| compound | space group | measured | method | remark | result |
|---|---|---|---|---|---|
| La2O3 | C2/m | La2O3 (P-3m1): bulk modulus 113 GPa (powder, high-pressure equation of state) | r²SCAN | - | bulk modulus 34 GPa |
| LiY$_{7}$Ir$_{16}$O$_{48}$ | P31m | - | r²SCAN | the magnetic order is undecided | net moment 0.03 μB/atom |
| ordered K$_{0.5}$Na$_{0.5}$GaO$_{2}$ | C222$_{1}$ | - | HSE06 | - | volume 14.7 Å³/atom |
| Sr5Ti4NbN10 | P4/n | - | r2SCAN+rVV10 | - | surface energy of the lowest termination of the easiest face 0.86 J/m² |